| crystal | space group | case | theory | remark | result | observed |
|---|---|---|---|---|---|---|
| orthorhombic AlIn2As2Sb | Imm2 | - | r2SCAN+D4 | - | computed smallest direct gap 0.445 eV | - |
| trigonal AlAuLu2Se5 | P3m1 | - | rev-vdW-DF2 | - | density of states within about 0.2 eV of the Fermi level 0.162 states/eV per atom | - |
| ZnMnS2 | Cm | - | PET-OMat-S (machine-learned potential) | - | volume 21.2 Å³ per atom | - |
| rhombohedral ordered Sn0.5Ge0.5Te | R-3m | +2% biaxial strain in the (11-20) plane | MACE-MPA-0 (machine-learned potential) | - | volume 30.5 Å³ per atom | - |
| tetragonal MgCu3PdV3 | P4mm | +1.2% biaxial strain in the (001) plane | PBEsol | - | volume 13.3 Å³ per atom | - |
| rhombohedral Sn5Si9 | R3m | - | PET-OMAD-S (machine-learned potential) | without LO-TO splitting | top optical phonon 451 cm⁻¹ | - |
| Co | Fm-3m | - | PBEsol | - | density of states within about 0.2 eV of the Fermi level 1.142 states/eV per atom; mean Fermi velocity 3.742 10⁵ m/s; spin polarisation near the Fermi level -73.81 %; shear modulus (Hill average) 113.9 GPa; Young's modulus (Hill average) 294.6 GPa; elastic constant C11 326.5 GPa | Young's modulus = 199.7 GPa (β (fcc), 298 K), C11 = 225 GPa (298 K); Co (P63/mmc): shear modulus = 80 GPa (298 K) |
| monoclinic Al2Ga3InN6 | Cm | -3% biaxial strain in the (001) plane | LDA | - | volume 11.0 Å³ per atom | - |
| YAlO3 | Cm | - | MACE-MPA-0 (machine-learned potential) | - | energy of formation -3.24 eV per atom | YAlO3 (perovskite, Pnma): formation enthalpy = -1813.4 kJ/mol (298 K) |
| CaZrAs2 | R-3m | - | BLYP | - | volume 24.3 Å³ per atom | - |
| trigonal InAuNi2Sb | P3m1 | - | MACE-MPA-0 (machine-learned potential) | - | volume 17.5 Å³ per atom | - |
| orthorhombic AlGaSc2N4 | Imm2 | +1.5% uniaxial strain along [010], other dimensions held | PBE | - | computed band gap 0.78 eV | - |
| cubic Ti4C3N | Pm-3m | +1.5% uniaxial strain along [001] | GFN1-xTB (tight binding) | - | energy relative to the unstrained cell 2.426 meV/atom; uniaxial stress, positive in tension 4.925 GPa | - |
| trigonal SnEuN2 | P3m1 | +1.6% biaxial strain in the (0001) plane | PBEsol | doubtful: the average over energy may be far from the value at the Fermi level itself, and can even change the other way | density of states within about 0.2 eV of the Fermi level 1.095 states/eV per atom | - |
| tetragonal CuCoFeTi | P4mm | - | PBE | - | computed band gap 0.00 eV | - |
| trigonal ordered SnS1.25Se0.75 | P3m1 | -3% biaxial strain in the (0001) plane | PBE+D3(BJ) | - | energy relative to the unstrained cell 20.49 meV/atom; mean in-plane stress, positive in tension -4.712 GPa | - |
| HfW2TiO8 | Pmmm | - | r2SCAN | - | lattice constant a 2.959 Å; lattice constant b 6.705 Å; lattice constant c 6.914 Å; density 8.739 g/cm³; mean distance to the nearest neighbour 2.003 Å; shortest distance from O to its first shell of neighbours 1.971 Å | - |
| monoclinic AlMgSe2I | P2/m | - | PBEsol | - | lattice constant a 4.610 Å; lattice constant b 3.693 Å; lattice constant c 8.068 Å; density 4.134 g/cm³; mean distance to the nearest neighbour 2.593 Å; β of the conventional cell 100.6 ° | - |
| Na2MoO4 | Cmcm | on the lattice of Na2CrO4 | optB88-vdW | - | hole mass (harmonic mean over directions) 2.047 m_e | - |
| Ba2TiSnO6 | P4/mmm | +3% biaxial strain in the (001) plane | PET-OMat-S (machine-learned potential) | - | volume 14.5 Å³ per atom | - |
| monoclinic Ni3Pd3GeSi2 | Pm | -1.5% uniaxial strain along [100] | PET-OMat-S (machine-learned potential) | - | volume 13.2 Å³ per atom | - |
| w-BN | P63mc | -0.8% biaxial strain in the (11-20) plane | PBE | - | hole mass (harmonic mean over directions) 0.696 m_e; energy relative to the unstrained cell 2.451 meV/atom; mean in-plane stress, positive in tension -8.343 GPa | - |
| tetragonal ordered Ge0.5Si2.5N4 | I-4 | -0.75% uniaxial strain along [110] | LDA | - | volume 9.7 Å³ per atom | - |
| gray antimony (Sb) | - | - | RPBE | doubtful | density of states within about 0.2 eV of the Fermi level 0.068 states/eV per atom | - |